{"compound": "vacancy-ordered double perovskite cesium hexachloroplumbate(IV)", "measured": "volume 31.39 Å³/atom (diffraction)", "method": "r2SCAN+U", "average volume per atom [A^3/atom]": 32.8}
{"compound": "Dy4Cs2O7", "space_group": "#162", "method": "r²SCAN", "mass per unit volume [g/cm³]": 7.18, "signed distance to the hull of all other phases (positive above) [meV/atom]": 45}
{"compound": "OsMn", "space_group": "#221", "method": "r²SCAN", "net magnetization [μB per atom]": 1.51}
{"compound": "Bi2Pb2O4Te", "space_group": "#139", "method": "r²SCAN", "net magnetization [μB per atom]": 0.00}
{"compound": "elpasolite InLiK2F6", "method": "r²SCAN", "average volume per atom [A^3/atom]": 13.8}
{"compound": "Pb4Pd3Cs2", "space_group": "#166", "method": "r²SCAN", "average volume per atom [A^3/atom]": 34.8}
{"compound": "MnB2O4", "space_group": "#15", "method": "r2SCAN+U+rVV10", "maximum local magnetic moment [μB]": 4.23, "magnetization [T]": 0.00, "energy of the lowest non-ferromagnetic order relative to the ferromagnetic state [meV per magnetic atom]": -30}
{"compound": "α-copper(II) pyrovanadate", "method": "r2SCAN+U", "net magnetization [μB per atom]": 0.00}
{"compound": "Hg2BaP2", "space_group": "#141", "method": "r²SCAN", "net magnetization [μB per atom]": 0.00}
{"compound": "MnPO4 (manganic phosphate)", "space_group": "#15", "method": "r2SCAN+U", "average volume per atom [A^3/atom]": 11.0}
{"compound": "Ba4Ge15Si8", "space_group": "Pm-3n", "method": "r²SCAN", "mass per unit volume [g/cm³]": 4.96, "signed distance to the hull of all other phases (positive above) [meV/atom]": 132, "cohesive energy [eV per atom]": 3.99, "density of states at the Fermi level [per eV per atom]": 0.78}
{"compound": "C15b Be5Au", "measured": "volume 9.44 Å³/atom (diffraction)", "method": "r²SCAN", "average volume per atom [A^3/atom]": 9.4}
{"compound": "Np2Se5", "space_group": "#137", "method": "r²SCAN", "formation energy [eV per atom]": -1.44}
{"compound": "AgNaS", "space_group": "#70", "method": "GGA-PBE", "formation energy [eV per atom]": -0.65}
{"compound": "Al2CaSiO6", "space_group": "#5", "method": "r²SCAN", "average volume per atom [A^3/atom]": 10.5}
{"compound": "hexagonal yttrium oxide sulfide", "method": "GGA-PBE", "formation energy [eV per atom]": -3.20}
{"compound": "La2LuAl3", "space_group": "P63/mmc", "method": "r²SCAN", "mass per unit volume [g/cm³]": 5.83, "signed distance to the hull of all other phases (positive above) [meV/atom]": 22, "cohesive energy [eV per atom]": 4.26, "density of states at the Fermi level [per eV per atom]": 0.50}
{"compound": "PtPdLuTm", "space_group": "#216", "method": "GGA-PBE", "mass per unit volume [g/cm³]": 13.12, "signed distance to the hull of all other phases (positive above) [meV/atom]": 19, "density of states at the Fermi level [per eV per atom]": 0.54}
{"compound": "PdMnAgF5", "space_group": "#6", "method": "r2SCAN+U", "mass per unit volume [g/cm³]": 5.16, "signed distance to the hull of all other phases (positive above) [meV/atom]": 106}
{"compound": "Cs2S2 (dicesium disulfide)", "space_group": "#71", "measured": "volume 43.97 Å³/atom (diffraction)", "method": "r2SCAN+rVV10", "average volume per atom [A^3/atom]": 41.5}
{"compound": "NaCaSiO3(OH)", "space_group": "P21", "method": "r²SCAN", "net magnetization [μB per atom]": 0.00}
{"compound": "Rb2CuCl4 (rubidium tetrachlorocuprate)", "space_group": "#14", "method": "r2SCAN+rVV10", "net magnetization [μB per atom]": 0.14}
{"compound": "MgCuTlSe2", "space_group": "#119", "method": "r²SCAN", "average volume per atom [A^3/atom]": 23.7}
{"compound": "Na3AuS2", "space_group": "R-3c", "method": "HSE06", "net magnetization [μB per atom]": 0.00}